We ran PBEsol on antifluorite Mg2Sn (Fm-3m) and found that its formation energy is -0.22 eV/atom. As measured, it has a formation enthalpy of -76.57 kJ/mol.
We ran SevenNet-0 (machine-learned potential) on orthorhombic CuPF4 (Cmmm, No. 65) (at 12 GPa) (remark: doubtful: it relaxed to a cell whose proportions differ from the given one's by over 8%) and found that its volume is 11.3 Å³/atom.
We ran LDA on rock-salt indium phosphide (Fm-3m, No. 225) and found that its density of states within about 0.2 eV of the Fermi level is 0.535 states/eV per atom and its mean Fermi velocity is 7.492 10⁵ m/s.
When LaGdO2S (P3m1) (+1.5% uniaxial strain along [11-20]) is calculated with PBE, the largest spin moment on one atom is 6.773 μB, the energy relative to the unstrained cell is 1.494 meV/atom and the uniaxial stress, positive in tension is 1.801 GPa.
When monoclinic Ag3LiI4 (C2/m, No. 12) is calculated with MACE-MPA-0 (machine-learned potential), the formation energy is -0.56 eV/atom.
We ran PET-OMat-S (machine-learned potential) on tetragonal AlCuAg (I4mm, No. 107) and found that its shear modulus (Hill average) is 28.99 GPa, its Young's modulus (Hill average) is 79.79 GPa, its Poisson's ratio (Hill average) is 0.376, its longitudinal speed of sound in a polycrystal is 4.420 km/s, its transverse speed of sound in a polycrystal is 1.970 km/s and its elastic Debye temperature is 270.1 K.
When orthorhombic CdB4Si (Pmmm, No. 47) is calculated with PBEsol, the density of states within about 0.2 eV of the Fermi level is 0.210 states/eV per atom.
When LiPO2H2 (C2/m) is calculated with PBE+D4, the volume is 12.4 Å³/atom. In the lab, it shows a volume of 12.86 Å³/atom (293 K, diffraction).